First-principles data

Q: What does DFT (LDA) give for HfSSe (space group P63mc, no. 186)?
A: The average volume per atom is 22.5 Å³ per atom.

Task: estimate the vdW-DF3-opt1 result for Y2ScInN4 (space group P4/mmm, no. 123).
Answer: average volume per atom 13.3 Å³ per atom

Q: What does DFT-PBEsol give for stannite Cu2HgGeS4 (space group I-42m)?
A: The average volume per atom is 19.5 Å³ per atom.
When it is measured, the volume is 19.84 Å³/atom (diffraction).

Q: What does DFT-r2SCAN give for Mg3PBr3 (space group Pm, no. 6)?
A: The average volume per atom is 29.9 Å³ per atom.